According to GFN1-xTB (tight binding), Pb₄SSeTe₂ [#160] has an average volume per atom of 27.2 Å^3/atom.
Experimentally, unstrained Ag2O (Pn-3m) has a volume of 17.50 Å³/atom (diffraction). According to GGA-PBEsol, anti-CdI2-type Ag₂O (ε_biax = +4.5% in the (0001) plane) has an average volume per atom of 14.1 Å^3/atom.
At the GGA-PBEsol level, CrCoNi₂B₄ [#6] (ε_biax = +0.75% in the (001) plane) shows an average volume per atom of 7.9 Å^3/atom.
At the GGA-PBEsol level, zinc-blende GaSb (uniaxial strain ∥ [111]: +1%) shows an average volume per atom of 28.8 Å^3/atom.
According to GGA-PBEsol, Sn₂GeP₄ [#11] has an average volume per atom of 26.7 Å^3/atom.
At the GFN1-xTB (tight binding) level, GeSi₅C₂ [#25] (ε_biax = +1% in the (001) plane) shows an average volume per atom of 16.3 Å^3/atom.
According to SevenNet-0 (machine-learned potential), Ga₂PSb [#160] (ε_biax = +1% in the (0001) plane) has an average volume per atom of 25.2 Å^3/atom.
According to LDA, MoAg [#123] (ε_biax = -1.2% in the (001) plane) has an average volume per atom of 15.2 Å^3/atom.
At the MACE-MPA-0+D3(BJ) (machine-learned potential) level, ScCdInO₄ [#160] shows an average volume per atom of 13.9 Å^3/atom.
At the MEAM (force field) level, Ti₃Ni₃Al₂ [#6] (ε_biax = +1% in the (001) plane) shows an average volume per atom of 14.0 Å^3/atom.
According to GFN1-xTB (tight binding), AlGa3O6 [Cm] (-1% biaxial strain in the (010) plane) has an average volume per atom of 10.9 Å^3/atom.
At the MACE-MPA-0 (machine-learned potential) level, BaPbH₆ [#166] (at a pressure of 16 GPa) shows an average volume per atom of 10.8 Å^3/atom.
At the WC level, In2GaAlO6 [P-6m2] (at 9 GPa) shows an average volume per atom of 10.9 Å^3/atom.
According to MACE-MPA-0+D3(BJ) (machine-learned potential), beta-GaAlO3 [C2/m] (+3.6% biaxial strain in the (010) plane) has an average volume per atom of 10.8 Å^3/atom.
Measurements on Se (P3121) find a volume of 27.26 Å³/atom (diffraction). According to PBE+D3(BJ)+SOC, Se [#152] has an average volume per atom of 25.0 Å^3/atom.
According to PET-OMAD-S (machine-learned potential), Hg₂Zn₂STe₃ [#6] has an average volume per atom of 28.8 Å^3/atom.
At the MACE-MPA-0 (machine-learned potential) level, Pb2Ti2P3Cl3 [P-6m2] shows an average volume per atom of 21.6 Å^3/atom.
According to SevenNet-0 (machine-learned potential), AlNbO₄ [#115] has an average volume per atom of 10.1 Å^3/atom.
At the PET-OMat-S (machine-learned potential) level, HfWSi₄ [#38] shows an average volume per atom of 15.2 Å^3/atom.
According to PET-OMAD-S (machine-learned potential), WAl [#65] has an average volume per atom of 15.1 Å^3/atom.
At the revPBE level, ZrTaCu₂ [#99] (at a pressure of 2 GPa) shows an average volume per atom of 16.4 Å^3/atom.
According to GGA-PBEsol, AgCu₂Al [#160] has an average volume per atom of 13.5 Å^3/atom.
At the LDA level, half-Heusler YPtBi (uniaxial strain ∥ [001]: -0.8%) shows an average volume per atom of 24.1 Å^3/atom.
As measured, unstrained TiN (Fm-3m) has a volume of 9.49 Å³/atom (diffraction). At the GGA-PBEsol level, rock-salt TiN (ε_biax = +2.4% in the (111) plane) shows an average volume per atom of 9.6 Å^3/atom.
According to LDA, PbCdSeTe [#160] (uniaxial strain ∥ [11-20]: +1.5%) has an average volume per atom of 26.9 Å^3/atom.
At the r²SCAN level, SrCaSn2O6 [Fm-3m] (at 7.5 GPa) shows an average volume per atom of 12.7 Å^3/atom.
At the rigid-ion Morse (force field) level, SrCaTi₂O₆ [#121] (uniaxial strain ∥ [110]: -0.5%) shows an average volume per atom of 11.7 Å^3/atom.
According to GGA-PBE, Sr₂HfTiO₆ [#87] (uniaxial strain ∥ [110]: +1%) has an average volume per atom of 13.1 Å^3/atom.
At the MS2 level, NaLaTi₂O₆ [#121] shows an average volume per atom of 11.5 Å^3/atom.
Experimentally, Ta2O5 (Pmmm) at ambient pressure has a volume of 12.73 Å³/atom (diffraction). According to SevenNet-0 (machine-learned potential), Ta₂O₅ [#59] (at a pressure of 12 GPa) has an average volume per atom of 13.5 Å^3/atom.
According to GGA-PBEsol, PbSi₃CGe₃ [#8] has an average volume per atom of 19.8 Å^3/atom.
Experimentally, unstrained NaH2N (Fddd) has a volume of 11.79 Å³/atom (diffraction). According to PET-OMAD-S (machine-learned potential), alpha-NaH2N [Fddd] (+3% uniaxial strain along [001]) has an average volume per atom of 11.6 Å^3/atom.